According to GGA-PBEsol, corundum-type gallium oxide (+1.2% strain applied along the [11-20] axis) has a theoretical band gap of 2.63 eV. When unstrained Ga2O3 (α, corundum, R-3c) is measured, the band gap is 5.1 eV. According to MACE-MPA-0 (machine-learned potential), rock-salt cesium fluoride (+3% biaxial (001) strain at constant perpendicular cell length) has a lowest zone-center optical phonon frequency (negative if imaginary) of 66.76 cm^-1. According to DFT-LDA, CdCu3S4 [P3m1] has an enthalpy of formation of -0.35 eV atom⁻¹. At the GGA-PBEsol level, lutetium scandate [P3m1] shows an enthalpy of formation of -3.55 eV atom⁻¹. According to PBEsol+D3(BJ), ordered In0.75Ga0.25P0.5As0.5 [Pmm2] (remark: doubtful: it includes the strain energy of another functional's geometry) has an enthalpy of formation of -0.16 eV atom⁻¹. At the GGA-PBEsol level, ordered GaP0.5As0.5 [Pmn21] shows a me* of 0.07 m_0. At the vdW-DF-cx level, BiCuLi [F-43m] shows an enthalpy of formation of 0.11 eV atom⁻¹. According to GGA-PBE, scandium aluminate [I4/mcm] (P = 16 GPa) has a theoretical lowest direct bandgap of 2.699 eV. At the HSE06@PBE level, ordered Zr0.5Hf0.5O2 [I-4m2] (+3% biaxial (001) strain at constant perpendicular cell length) shows a theoretical lowest direct bandgap of 6.021 eV. At the HSE06@PBE level, Si3GeO8 [C2] shows a theoretical band gap of 6.55 eV. According to r²SCAN, AgBiO2 [R-3m] has a c33 of 205.6 GPa, a c44 of 7.43 GPa and a Poisson's ratio (Hill) of 0.410. At the PET-OMAD-S (machine-learned potential) level, C54 titanium disilicide (+2.4% [100] uniaxial strain, lateral dimensions fixed) shows an E_strain of 7.141 meV atom⁻¹ and a σ_uniaxial (tensile > 0) of 6.709 GPa. According to PET-MAD-S 1.6+D3(BJ) (machine-learned potential), K2NbO6Sb [P4/mmm] (P = 10 GPa) has a volume per atom of 11.9 Å^3/atom. According to GGA-PBEsol, a 2D sheet of As2PbSn has an average in-plane Young's modulus of the sheet of 52.52 N/m. According to PBE+D3(BJ), CdTe5 [Pmna] (-0.5% uniaxial strain along [010]) has a distance from cadmium to the furthest atom in its first coordination sphere of 3.076 Å and a strain averaged over the two transverse directions of 0.161 %. At the GGA-PBE level, tetragonal lead titanate [P4mm] (ε_biax = +1% in the (001) plane) shows a theoretical band gap of 1.71 eV. According to GGA-PBEsol, Cd6SeTe5 [Cm] has an isotropic aggregate VS of 1.565 km s⁻¹ and a ΘD (elastic) of 163.1 K. At the GGA-PBE level, cubic perovskite barium ruthenate (+2% [111] uniaxial strain, lateral dimensions fixed) (remark: doubtful) shows an average DOS within approximately ±0.2 eV of the Fermi level of 0.492 states/eV per atom and a largest local spin magnetic moment μ_spin of 1.254 μB. According to DFT-LDA, Cd2STe [P3m1] (+3% biaxial strain in the (0001) plane, other dimensions held) (remark: without LO-TO splitting) has a maximum zone-center phonon frequency (no LO-TO splitting) of 249 cm^-1. At the RPBE level, a 2D sheet of ordered SnS0.5Se0.5 (remark: doubtful) shows an ionization energy of 4.44 eV. At the MACE-MPA-0 (machine-learned potential) level, CoNiSi4 [R-3m] (+1.5% [11-20] uniaxial strain, lateral dimensions fixed) shows an E_strain of 2.594 meV atom⁻¹ and a σ_uniaxial (tensile > 0) of 4.112 GPa. According to GGA-PBEsol, AlB3In2N6 [P31m] has a me* of 0.31 m_0. According to GGA-PBE, magnesium tin nitride [R3m] (remark: without LO-TO splitting) has a maximum zone-center phonon frequency (no LO-TO splitting) of 643 cm^-1. At the r²SCAN level, ZnS [P63/mmc] shows a theoretical lowest direct bandgap of 2.169 eV. When ZnS (zinc blende, F-43m) is measured, the band gap is 3.7 eV. At the DFT-LDA level, tetrataenite (FeNi) (Cmmm symmetry prior to relaxation) shows an average DOS within approximately ±0.2 eV of the Fermi level of 0.601 states/eV per atom, a mean magnitude of the group velocity on the Fermi surface of 4.709 10⁵ m/s, an electron spin polarization in an energy window around EF of -37.71 %, a largest local spin magnetic moment μ_spin of 2.643 μB and a ΔE relative to the CsCl-type structure of -177.3 meV atom⁻¹. Experiment gives Fe0.5Ni0.5 (alloy, Fm-3m) an ordered moment of 2.54 μB (single crystal, for Fe, 300 K, disordered, neutron scattering). At the GGA-PBE level, high quartz (silica) (P = 2.5 GPa) shows a volume per atom of 14.0 Å^3/atom. As measured, SiO2 (P6222) at ambient pressure has a volume of 13.23 Å³/atom (diffraction). According to HSE06@PBE, Ga2InP3 [I-4m2] (ε_biax = +0.75% in the (110) plane) has a theoretical lowest direct bandgap of 1.962 eV. According to optB86b-vdW, Al7Cd [P4/mmm] has an average DOS within approximately ±0.2 eV of the Fermi level of 0.428 states/eV per atom. At the PET-OMat-S (machine-learned potential) level, HfMoN2 [Imm2] (remark: without LO-TO splitting) shows a maximum zone-center phonon frequency (no LO-TO splitting) of 575 cm^-1. At the SCAN level, AlBP2 [C2/m] shows an average DOS within approximately ±0.2 eV of the Fermi level of 0.239 states/eV per atom. At the GGA-PBEsol level, ordered In0.8Ga0.2P0.6As0.4 [R3m] (ε_biax = +2.4% in the (0001) plane) shows a volume per atom of 26.3 Å^3/atom. According to GGA-PBE, ordered Cd0.5Mg0.5Se0.5Te0.5 [P4/mmm] (in the HgMgSeTe lattice) has an average DOS within approximately ±0.2 eV of the Fermi level of 0.140 states/eV per atom and a mean magnitude of the group velocity on the Fermi surface of 5.210 10⁵ m/s.